* Pd5La in P6/mmm, no. 191: vdW-DF-cx V/N 18.0 Å³ per atom [lab value: volume 17.97 Å³/atom (diffraction)]
* Ge2SnSiO8 in Pm, no. 6, (001) in-plane biaxial strain of +0.5%: PET-OMat-S+D3(BJ) (machine-learned potential) V/N 9.9 Å³ per atom
* WNbO4 in Cmmm, no. 65, (100) in-plane biaxial strain of -2.4%: PET-MAD-S 1.6 (machine-learned potential) V/N 10.9 Å³ per atom
* Sr2NiWO6 (strontium nickel tungstate) in P4/mbm, no. 127: PBEsol V/N 12.0 Å³ per atom [lab value: Sr2NiWO6 (I4/m): volume 12.22 Å³/atom (diffraction)]